At the GAM level, orthorhombic VFe3PtNi intermetallic (Pmm2) (at a pressure of 2.5 GPa) (remark: doubtful) shows a magnetic moment of 1.19 μB per atom.

At the PBEsol level, cubic AgRu7 intermetallic (Fm-3m) shows a volume of 13.7 Å³ per atom.

According to MACE-MPA-0 (machine-learned potential), Mn2Ir3Zn (P4/mmm) (remark: not the ground state) has a volume of 13.8 Å³ per atom.

At the r2SCAN level, tetragonal cadmium zinc sulfide (CdZnS2) (P-4m2) shows a calculated smallest direct gap of 1.987 eV.

According to vdW-DF3-opt1, Y4Hf3Ti3O18 (Cm) (remark: doubtful) has an electron effective mass of 1.15 electron masses.

At the LDA level, monoclinic C2H6N4Se2 (P21/c) shows a hole mass (harmonic mean over directions) of 1.413 m_e.

According to LAK, tetragonal La5Ag4Cd intermetallic (P4/mmm) has a density of states within about 0.2 eV of the Fermi level of 0.968 states/eV per atom.

According to r2SCAN, HfCr3Al2C2 (P3m1) has a density of states within about 0.2 eV of the Fermi level of 0.578 states/eV per atom, a shear modulus (Hill average) of 130.1 GPa, a Young's modulus (Hill average) of 314.5 GPa, an elastic constant C11 of 347.3 GPa, an elastic constant C12 of 83.74 GPa and an elastic constant C13 of 110.1 GPa.

At the HSE06 level, Bi4Ti3O12 (I4/mmm) (at 2.5 GPa) shows a calculated smallest direct gap of 3.873 eV.

According to PBEsol, hexagonal yttrium boride (YB2) (P6/mmm) (same cell size and shape as NpB2) has an elastic constant C33 of 393.4 GPa, an elastic constant C44 of 194.4 GPa, a Poisson's ratio (Hill average) of 0.232, a longitudinal speed of sound in a polycrystal of 8.789 km/s, a transverse speed of sound in a polycrystal of 5.189 km/s and an elastic Debye temperature of 783.7 K.

At the PBEsol level, rhombohedral NbSiC2 (R3m) shows a volume of 12.1 Å³ per atom.

At the PBEsol level, tetragonal TiFe2In intermetallic (P4/mmm) shows a magnetic moment of 0.26 μB per atom.

According to HSE06, rhombohedral cobalt rhodium fluoride (CoRhF6) (R-3) has a magnetic moment of 0.50 μB per atom.

At the HSE06 level, rock-salt ScP (Fm-3m) shows a volume of 18.7 Å³ per atom. As measured, it has a volume of 18.74 Å³/atom (diffraction).

At the MVS level, cubic lead iron niobium oxide (Pb2FeNbO6) (Fm-3m) (remark: not the ground state) shows a magnetic moment of 0.50 μB per atom.

According to GW (G0W0@r²SCAN), orthorhombic K2CuC2O6 (Fdd2) (at a pressure of 6 GPa) has a calculated band gap of 4.74 eV.

At the rVV10 level, triclinic C6H5ClN2 (P-1) shows a calculated band gap of 2.17 eV.

At the LAK level, ScY2GaN4 (Cmmm) shows an electron effective mass of 0.33 electron masses.

According to HSE06, trigonal Fe3CoPdMn intermetallic (P3m1) (at a pressure of 20 GPa) has a calculated band gap of 0.00 eV.

According to PET-MAD-S 1.6 (machine-learned potential), hexagonal molybdenum gallium lead carbide (Mo4GaPbC2) (P-6m2) has an elastic constant C44 of 44.68 GPa, a Poisson's ratio (Hill average) of 0.353, a longitudinal speed of sound in a polycrystal of 5.138 km/s, a transverse speed of sound in a polycrystal of 2.449 km/s and an elastic Debye temperature of 337.9 K.

According to r2SCAN, orthorhombic iridium cobalt nickel silicide (IrCoNiSi6) (Imm2) has a density of 6.540 g/cm³, a mean distance to the nearest neighbour of 2.319 Å, a lattice constant a of 3.825 Å, a lattice constant b of 5.525 Å, a lattice constant c of 11.50 Å and a mean distance from the Ir site to its 8 nearest neighbours of 2.442 Å.

According to MS1, cubic ScPd2Pb intermetallic (Fm-3m) has a density of states within about 0.2 eV of the Fermi level of 0.434 states/eV per atom and a mean Fermi velocity of 5.965 10⁵ m/s.

At the evGW@r²SCAN level, cubic Tl2RbAsF6 (Fm-3m) shows a reflectance at 589 nm of 5.860 %, a refractive index at 589 nm of 1.639, an extinction coefficient at 589 nm of 0.000, a refractive index at 193 nm of 1.842 and an extinction coefficient at 193 nm of 0.157.

At the MGGAC level, monoclinic Ni8AgAu intermetallic (P2/m) shows a magnetic moment of 0.60 μB per atom.